Simulation summary

Q: What does PBEsol give for Ca3Sn2O7 (Cmcm)?
A: The conduction-band effective mass is 0.42 m_0.

Q: What does PET-OMat-S (machine-learned potential) give for ZnGeN2 (R3m)?
A: The compression modulus is 142 GPa.

Q: What does PW91 give for cubic BaTiO3 (Pm-3m)?
A: The G_VRH is 112.0 GPa, the Hill-averaged Young's modulus is 274.3 GPa, the elastic tensor component C11 is 290.6 GPa, the elastic tensor component C12 is 103.9 GPa and the elastic tensor component C44 is 126.4 GPa.
As measured, it has a Young's modulus of 120 GPa (cubic, ceramic, above Tc), a C11 of 214 GPa (cubic), a C12 of 140 GPa (cubic) and a C44 of 108 GPa (cubic, single crystal, paraelectric phase). As measured, BaTiO3 (P4mm) has a shear modulus of 38 GPa (ceramic, 298 K, about 99% dense, ultrasonic).

Task: estimate the MACE-MPA-0 (machine-learned potential) result for Mg2CdZnO4 (Pm) (+0.8% biaxial strain in the (001) plane).
Answer: volume per atom 13.4 Å³ per atom

Q: What does PBE give for CdMgSSe (P3m1) (+0.75% biaxial strain in the (0001) plane)?
A: The volume per atom is 26.7 Å³ per atom.

Task: estimate the PET-OMat-S (machine-learned potential) result for ordered HgS0.5Se0.5 (P3m1).
Answer: lowest zone-center optical phonon frequency (negative if imaginary) 16.81 cm⁻¹

Q: What does MS2 give for a sheet of In3GaSe3S (-0.75% biaxial strain in its plane)?
A: The conduction-band effective mass is 0.24 m_0.

Task: estimate the LDA result for TlAsO4 (I-4) (remark: doubtful: it relaxed to a cell whose proportions differ from the given one's by over 8%).
Answer: volume per atom 15.6 Å³ per atom

Task: estimate the PBEsol result for TiCrN2 (Fd-3m).
Answer: DOS within ~0.4 eV of E_F 0.523 states/eV per atom, spin polarization near the Fermi level 19.13 %, maximum site-projected spin moment 1.965 μB and relative energy E_rel (reference: P4/mmm ordering) 9.466 meV/atom

Task: estimate the SevenNet-0 (machine-learned potential) result for cubic perovskite BaRuO3 (Pm-3m) (-1% uniaxial strain along [111]).
Answer: volume per atom 13.4 Å³ per atom
As measured, unstrained BaRuO3 (R-3m) has a volume of 13.78 Å³/atom (diffraction).

Q: What does PBE give for Pb3SnTe4 (P4/mmm)?
A: The theoretical energy gap is 0.43 eV.

Q: What does SevenNet-l3i5 (machine-learned potential) give for MgZnHf2O6 (R3)?
A: The lowest zone-center optical phonon frequency (negative if imaginary) is 90.95 cm⁻¹.